Computed values

ReB2-type RuB2 (P63/mmc) was studied in DFT (r2SCAN), where its electron-phonon resistivity at 300 K equals 35.0 μΩ cm. When RuB2 (orthorhombic layered, puckered boron honeycomb, Pmmn) is measured, the resistivity is 22.5 μΩ cm (315 K, electrical transport).
AlGa2PSb2 (I-4m2) was studied in SevenNet-l3i5 (machine-learned potential), where its elastic stiffness c44 equals 32.47 GPa, its Voigt-Reuss-Hill Poisson ratio ν_VRH equals 0.302, its Vickers hardness (empirical model) equals 3.988 GPa, its longitudinal wave velocity of the polycrystalline aggregate equals 4.495 km/s, its transverse acoustic velocity vT in polycrystalline form equals 2.396 km/s and its Debye temperature (elastic) equals 267.2 K.
Within DFT (PBEsol), AuCu2Zn (I4/mmm) is found to have a formation energy from the elements of -0.12 eV/atom.
rhombohedral MgSrNF (R3m) was studied in DFT (PBEsol) (remark: doubtful), where its mh* (harmonic average over directions) equals 1.109 m_0.
Within PET-OMat-S (machine-learned potential), orthorhombic Sr2YScPt4Zn2 (C222) is found to have a formation energy from the elements of -0.87 eV/atom.
monoclinic Au3Cu2 (C2/m) was studied in DFT (PBEsol), where its average volume per atom equals 14.9 Å³ per atom.
trigonal HfV2SiC4 (P3m1) was studied in SevenNet-l3i5 (machine-learned potential) (remark: doubtful: it relaxed to a cell whose proportions differ from the given one's by over 8%), where its formation energy from the elements equals -0.03 eV/atom.
Within r2SCAN50, half-Heusler NbIrGe (uniaxially strained by +1.5% along [111]) is found to have a calculated minimum direct energy gap of 4.400 eV.
Within DFT (PBEsol), SrZnPt2Sn (I-4m2) is found to have an average volume per atom of 21.0 Å³ per atom.
triclinic Ag2Zn2In2TeSe5 (P1) was studied in hybrid DFT (HSE06), where its average volume per atom equals 27.4 Å³ per atom.
RuCuBi2O6 (R3) (at 4 GPa) was studied in DFT (LDA) (remark: not the ground state), where its total magnetic moment per atom equals 0.00 Bohr magnetons per atom.
monoclinic K2AuCuTe2 (C2/m) was studied in DFT (r2SCAN), where its lowest optical-branch frequency at the BZ center (negative for an imaginary mode) equals 14.22 cm⁻¹, its relative permittivity εr (electronic contribution, averaged over directions) equals 5.287 and its static refractive index n(0) averaged over directions equals 2.299.
Within rev-vdW-DF2, monoclinic BaAg2HfSe2S2 (C2) is found to have a calculated band gap Eg of 0.78 eV.
Within N12-SX, BaMnSO (P21/m) (+2% biaxial strain in the (010) plane) is found to have a total magnetic moment per atom of 0.00 Bohr magnetons per atom.
orthorhombic NbW2Mo3 (Amm2) was studied in DFT (PBEsol) (remark: without LO-TO splitting), where its maximum zone-center phonon frequency (no LO-TO splitting) equals 265 cm⁻¹.
tetragonal CsNaMgSe2 (I-4m2) was studied in hybrid DFT (HSE06), where its calculated minimum direct energy gap equals 3.220 eV and its median photon energy hν for optical transitions equals 6.866 eV.
Within DFT (r2SCAN), orthorhombic ordered Ba0.5Sr0.5Mg2 (Imm2) is found to have an electron-phonon interaction constant lambda of 0.393 and an electron MFP at 300 K of 5.801 nm.
tetragonal K2ScH5 (P4/mmm) (constrained to the K2AlH5 lattice) was studied in DFT (PBEsol), where its calculated band gap Eg equals 1.62 eV.
BaZn2GaGe (I-4m2) was studied in LDA+SOC, where its electronic DOS in a window of about ±0.2 eV centered on the Fermi energy equals 0.419 states/eV per atom.
tetragonal SrIrNiP2 (I-4m2) was studied in MACE-MPA-0 (machine-learned potential), where its elastic stiffness c44 equals 17.09 GPa, its Voigt-Reuss-Hill Poisson ratio ν_VRH equals 0.341, its longitudinal wave velocity of the polycrystalline aggregate equals 3.792 km/s, its transverse acoustic velocity vT in polycrystalline form equals 1.865 km/s and its Debye temperature (elastic) equals 236.8 K.
Within DFT (r2SCAN), tetragonal Fe2RuCd3 (P4/mmm) is found to have a total magnetic moment per atom of 1.11 Bohr magnetons per atom.
Within AK13, trigonal Be3Zn3S5Se (P3m1) is found to have a calculated band gap Eg of 3.44 eV.
Sr2LuPO6 (Fm-3m) (started as R-3) was studied in DFT (PBEsol), where its ΔE relative to Fm-3m equals 0.00 meV per atom.
monoclinic Tl2HSBr (P2_1/m) (uniaxially strained by -2% along [100]) was studied in DFT (PBEsol), where its average volume per atom equals 25.1 Å³ per atom.